Calculated properties

As measured, bulk ZnO (P63mc) has a band gap of 3.37 eV (powder, 10 K, photoluminescence).
Q: What does HSE06@PBE give for a (10-10)-oriented wurtzite zinc(II) oxide surface (5.7 Å thin film)?
A: The theoretical E_g is 2.97 eV.

Q: What does DFT (r2SCAN) give for K2MgCrF6 (space group I4/mmm) (remark: doubtful)?
A: The theoretical E_g is 1.87 eV.